Within r2SCAN, Nb5GaAs2 [I4/mcm] is found to have a nearest-neighbour spacing d(Ga–Ga) of 2.57 angstrom, a nearest-neighbour spacing d(Nb–Nb) of 2.57 angstrom and a nearest-neighbour bond length d(Nb–As) of 2.68 angstrom. C11H11ClN2O3 [P-1] was studied in r2SCAN+rVV10 shifted to the HSE06 gap, where its refractive index extrapolated to infinite wavelength equals 1.76, its high-frequency dielectric constant equals 3.11, its real part of the complex refractive index at 589 nm equals 1.81, its long-wavelength birefringence equals 0.386, its Δn(589 nm) equals 0.438 and its Abbe value equals 21. KVS3 [P2_1/m] was studied in r2SCAN+rVV10, where its potassium 3p occupation number per atom equals 6.0, its K 3p-band center vs. EF (occupied states) equals -13.29 eV, its vanadium 3d occupation number per atom equals 3.7, its V 3d-band center vs. EF (occupied states) equals -3.04 eV, its sulfur 3p occupation number per atom equals 4.6 and its S 3p-band center vs. EF (occupied states) equals -2.57 eV. GdBiTe3 [R3m] was studied in r2SCAN+rVV10 shifted to the HSE06 gap, where its index of refraction at 589 nm for light polarized perpendicular to the c-axis equals 4.70 and its refractive index at 589 nm for light polarized along c equals 4.94. GaSnMoO6 [P4_2nm] was studied in HSE06, where its calculated electronic band gap equals 2.32 eV. Cu2AuSi [Pnma] was studied in r2SCAN, where its ε2^inter(0.5 eV) equals 67, its ε2^inter(0.75 eV) equals 45, its ε2^inter(1 eV) equals 29, its ε2^inter(1.25 eV) equals 20, its ε2^inter(1.5 eV) equals 18 and its ε2^inter(2 eV) equals 21. Within r2SCAN+rVV10, K2Mo3As3 [P-6m2] is found to have a CIE L* of 72, a CIE 1976 a* coordinate of -2, a b* of 0.00 and a C* of 2. Within r2SCAN+U shifted to the HSE06 gap, NiMnTeO6 [P4_2nm] is found to have a refractive index extrapolated to infinite wavelength of 2.49, a high-frequency dielectric constant of 6.19, a real part of the complex refractive index at 589 nm of 2.78, a long-wavelength birefringence of 0.109, a Δn(589 nm) of 0.225 and an optical absorption edge at 1 μm⁻¹ (direct transitions only) of 1.83 eV. Within r2SCAN+rVV10, Ba4GaI2Br [P2/m] is found to have an atomic volume of 41.2 Å³/atom. Within r2SCAN+U, BaCrWO6 [C2] is found to have an enthalpy of formation of -2.49 eV/atom. Within r2SCAN, Ho3Os4Si13 [Pm-3n] is found to have an unscreened intraband plasma energy of 1.91 eV, a lowest bulk plasmon energy of 19.35 eV, a percentage of solar radiation absorbed by an opaque slab of 53 %, a VLT (10 nm film) of 23 % and a mean imaginary dielectric constant ε₂ due to interband transitions at wavelengths of 800 to 2500 nm of 21. Within r2SCAN, Y2SiO4S [Pbcm] is found to have a me* of 0.78 m0. Ce2Cu2O2TeSe [P4mm] was studied in r2SCAN, where its spontaneous magnetization equals 0.15 T. Within r2SCAN, the 119Sn Mössbauer parameters of SrPtSnSi2 [I4mm] is found to have a Sn IS vs. CaSnO3 or SnO2 of 1.92 mm/s, a quadrupolar splitting for Sn of 0.73 mm/s, an EFG tensor eigenvalue Vzz for Sn of -8.76 ×10²¹ V/m² and an EFG asymmetry parameter η at the Sn site of 0.00. Within r2SCAN, Ba2In2Ge [C2/m] is found to have a bulk modulus K of 32 GPa. In experiments on AgAlO2 (P63/mmc), the volume is 11.09 Å³/atom (diffraction). Within r2SCAN, AgAlO2 [R3m] is found to have an atomic volume of 10.7 Å³/atom. LiAcOI2 [P4/nmm] was studied in r2SCAN with spin–orbit coupling, where its valence-band spin splitting equals 0.00 meV, its spin-splitting coefficient αVB equals 0.00 eV Å, its conduction-band spin splitting Δc equals 0.00 meV and its linear spin-splitting coefficient of the conduction band equals 0.00 eV Å. Within r2SCAN, Pr5B2C5 [P4/ncc] is found to have an elastic shear modulus of 58.2 GPa, a Young modulus of 145 GPa, a Poisson's ratio (μ) of 0.25, a ρ_calc of 6.24 g/cm3, a bulk modulus of elasticity of 96.6 GPa and an elastic anisotropy (universal index) of 0.19. Within r2SCAN+rVV10, Cs3GeS3 [C2/m] is found to have an effective electron mass at 9° to the ab-plane normal of 0.62 m0, an electron effective mass me* along the b direction of 0.63 m0 and an effective mass of electrons at an angle of 9° to the crystallographic a axis of 1.3 m0. Within HSE06, K2ZnCl2F2 [I4/mmm] is found to have a calculated direct band gap of 6.12 eV and a calculated E_gap with SO coupling of 6.03 eV. Within r2SCAN, ScHfFeRu [P4mm] is found to have an electronic DOS at the Fermi energy of 0.79 per eV per atom. Within r2SCAN, CoNi [Pnma] is found to have a nearest-neighbour spacing d(Co–Co) of 2.44 angstrom and a nearest-neighbour spacing d(Ni–Ni) of 2.44 angstrom. Within r2SCAN, La2O2(CN2) [P6_3/mmc] is found to have an enthalpy of formation of -2.33 eV/atom. Within r2SCAN, Pd2GaAl4 [R-3m] is found to have an atomic volume of 17.6 Å³/atom. Ge2VO6 [P2_1/c] was studied in r2SCAN+U shifted to the HSE06 gap, where its refractive index extrapolated to infinite wavelength equals 1.91, its high-frequency dielectric constant equals 3.66, its real part of the complex refractive index at 589 nm equals 1.97, its long-wavelength birefringence equals 0.096, its Δn(589 nm) equals 0.103 and its optical absorption edge at 1 μm⁻¹ (direct transitions only) equals 2.80 eV. Within r2SCAN, La2OsO5 [I4/m] is found to have an average partial charge on lanthanum by Bader partitioning of 2.20 e, an average partial charge on osmium by Bader partitioning of 1.75 e and an average partial charge on oxygen by Bader partitioning of -1.23 e. BaCuZn [C2/m] was studied in r2SCAN, where its real part of the relative permittivity at 633 nm equals -7.7 and its imaginary permittivity ε″ at 633 nm equals 13. Within r2SCAN, Ti4PtIn [C2/m] is found to have a titanium 3d occupation number per atom of 2.9, a Ti 3d-band center vs. EF (occupied states) of -1.47 eV, a platinum 5d occupation number per atom of 8.9, a Pt 5d-band center vs. EF (occupied states) of -4.16 eV, an indium 5s occupation number per atom of 1.2 and an In 5s-band center vs. EF (occupied states) of -6.32 eV. Within r2SCAN, MgSn3 [I4/mmm] is found to have a real part of the relative permittivity at 633 nm of -41 and an imaginary permittivity ε″ at 633 nm of 31. Within HSE06, C30H38N6O4 [P-1] is found to have a calculated direct band gap of 3.89 eV and a calculated E_gap with SO coupling of 3.81 eV. Sc3IrGa3Ge2 [P-62m] was studied in r2SCAN, where its nearest-neighbour bond length d(Ir–Ga) equals 2.58 angstrom, its nearest-neighbour bond length d(Ga–Ge) equals 2.59 angstrom and its nearest-neighbour bond length d(Sc–Ir) equals 2.75 angstrom. KEu(SO4)2 [P-1] was studied in r2SCAN, where its enthalpy of formation equals -2.12 eV/atom.